compound & space group & system & method & remark & result & experiment \\
\hline
PbFeO(BO₃) & Pnma & - & r²SCAN+U, Reuss's bound at 300 K & - & bulk modulus B 56 GPa & - \\
CdSiP₂ & I4̄2d & - & vdW-DF-cx & - & bulk modulus B 81 GPa & bulk modulus = 97 GPa (chalcopyrite) \\
covellite CuS & P6₃/mmc & - & vdW-DF2 & - & theoretical Eg 0.0 eV & - \\
Ca2Mg5Si8O22(OH)2 & C2/m & - & revPBE+D3 & - & high-frequency relative permittivity 2.76 & - \\
Cs₂ZnGe₃Se₈ & P2₁2₁2₁ & on the r2SCAN+rVV10 structure & G₀W₀@r²SCAN, plus r²SCAN's shift by spin-orbit coupling & - & theoretical lowest direct bandgap 2.81 eV & band gap = 2.31 eV (orthorhombic) \\
BaSm₂ZnO₅ & Pnma & - & r²SCAN+D4 & - & lattice parameter a 12.527 Å; unit-cell parameter b 5.795 Å; cell length c 7.185 Å & a = 12.588, b = 5.812, c = 7.205 Å (diffraction, on the paper's own axes) \\
La4FeSb2S10 & Pbcm & - & r²SCAN0 & - & average volume per atom 23 Å3/atom & volume = 22.43 Å³/atom (293 K, diffraction) \\
cubic BaF₂ & - & on the r2SCAN structure & AFQMC & - & cohesive energy per atom 5.36 eV atom⁻¹ & cohesive energy = 366.7 kcal/mol \\
antifluorite Na2S & Fm-3m & - & r²SCAN0 & - & lattice parameter a 6.493 Å & a = 6.53 Å (fluorite, X-ray diffraction) \\
GdAlO3 perovskite & Pnma & - & vdW-DF-cx & - & c33 372 GPa; c44 137 GPa; c66 151 GPa & - \\
Ca₂N & R3̄m & - & optB86b-vdW & - & c33 58.9 GPa; c44 4.2 GPa; c66 38.0 GPa & - \\
VOCl & Pmmn & - & PBE0 & - & theoretical lowest direct bandgap 3.91 eV & optical gap = 2.1 eV (roughly, at an unstated temperature, by optical absorption, on thin flakes) \\
perovskite TbScO₃ & - & on the r2SCAN structure & HISS & 4f levels left out & theoretical Eg 7.3 eV & TbScO3 (Pnma): band gap = 5.61 eV (film, ellipsometry) \\
H3PO4 & P21/c & - & B3LYP & - & lattice parameter a 6.004 Å; unit-cell parameter b 4.855 Å; cell length c 12.862 Å; interaxial angle β 96.77 degrees & - \\
V₄O₇ & P1̄ & - & PBE0 & - & theoretical lowest direct bandgap 2.94 eV & band gap = 0.15 eV \\
ReO3-type ScF₃ & - & - & optB88-vdW & - & formation energy from the elements -4.2 eV atom⁻¹ & formation enthalpy = -1630 kJ/mol (298 K, thermochemical tables) \\